First-principles data

According to DFT-LDA, NaLi3H8O4Cl4 in C2/m (remark: doubtful: it includes the strain energy of another functional's geometry) has a formation energy of -1.56 eV/atom.
In experiments on bulk GeMgO3 (Pbca), the optical gap is 5.68 eV (polycrystal, 295 K, diffuse reflectance). According to DFT-LDA, a (001)-oriented surface of clinopyroxene GeMgO₃ in C2/c, #15 (10.2 Å thick film) has a calculated band gap of 2.40 eV.
At the MS2 level, a neutral K vacancy in KAgGeF6 in F-43m (36-atom cell) shows a net spin moment of the cell of 1 μB and a largest spin moment on one atom of 0.199 μB.
In experiments on OSn (P4/nmm), the ionisation energy is 4.65 eV (film, p-type, measured in air, photoelectron spectroscopy in air). At the rVV10 level, a 2D sheet of OSn in Pnma, #62 (3-layer-thick film) shows an ionization energy of 5.15 eV.
At the r2SCAN meta-GGA level, a (001)-oriented surface of MoSi₄W in I4₁/amd, #141 (7.8 Å thick film) shows a density of states within about 0.2 eV of the Fermi level of 0.357 states/eV per atom.
At the HSEsol level, a 2D sheet of MoTe₄W in Cm, #8 (1L nanosheet) shows an ionization energy of 5.20 eV.
At the DFT (PBE) level, a N-on-S substitution (NS) (next to 3 Nb) in MoNbS₄ in P6̄m2, #187 (6.25% N doping, +3% biaxial strain in the (0001) plane) (remark: doubtful) shows a density of states within about 0.4 eV of the Fermi level of 0.370 states/eV per atom.
According to DFT (PBEsol), a (100)-oriented surface of MgO₃Si in C2/m, #12 (15.5 Å thick film) has an ionization energy of 6.56 eV.